At the HSE06 hybrid DFT level, GaAl4N5 [Immm] (+1.5% uniaxial strain along [010]) shows a theoretical smallest direct gap of 4.947 eV. According to DFT (PBEsol), SnZrCl6 [R-3] (-0.8% uniaxial strain along [0001]) has a theoretical smallest direct gap of 2.223 eV. According to evGW@r2SCAN, ordered BaSe$_{0.8}$Te$_{0.2}$ [No. 71] has a theoretical smallest direct gap of 3.380 eV. According to DFT-LDA, InPO$_4$ (indium phosphate) [No. 65] ([010]–[100] shear strain: +5.4%) has a theoretical smallest direct gap of 1.337 eV. In experiments on NaLiZnS2 (alloy, P-3m1), the band gap is 3.41 eV (UV-Vis transmission). According to DFT (PBEsol), NaLiZnS$_2$ [No. 156] has a theoretical smallest direct gap of 1.841 eV. According to HSE06 hybrid DFT, GaB2As3 [I-4m2] has a theoretical smallest direct gap of 1.215 eV. According to M08-SO, GaAl$_4$As$_4$Bi [No. 119] has a theoretical smallest direct gap of 2.935 eV. According to DD-r2SCANH, IrInS [No. 31] has a theoretical smallest direct gap of 1.140 eV. In experiments on GaAlO3 (alloy, R-3c), the band gap is 6.45 eV (film, XPS energy-loss onset). According to mBJ, GaAlO$_3$ [No. 155] has a theoretical smallest direct gap of 6.287 eV. At the HSE06 hybrid DFT level, Cd$_5$OSe$_4$ [No. 119] shows a theoretical smallest direct gap of 1.203 eV. According to r2SCAN0, Ga2SiSe [I-42d] has a theoretical smallest direct gap of 2.724 eV. At the CAM-B3LYP level, K2PtS2 [Immm] shows a theoretical smallest direct gap of 6.222 eV. According to DD-RSH-CAM, Y6WO12 [R-3] has a theoretical smallest direct gap of 6.084 eV. At the rVV10 level, In2GaTeSe2 [P3m1] (-0.8% uniaxial strain along [11-20]) (remark: doubtful: the gap is so narrow that the bands may be crossed or inverted) shows a theoretical smallest direct gap of 0.190 eV. Experiment gives GeO2 (P42/mnm) a band gap of 4.6 eV (rutile, single crystal, spectroscopic ellipsometry). According to DFT (PBEsol), argutite (germanium dioxide) has a theoretical smallest direct gap of 1.560 eV. At the MS1 level, Cd2MgHg2ZnS6 [Cm] shows a theoretical smallest direct gap of 1.212 eV.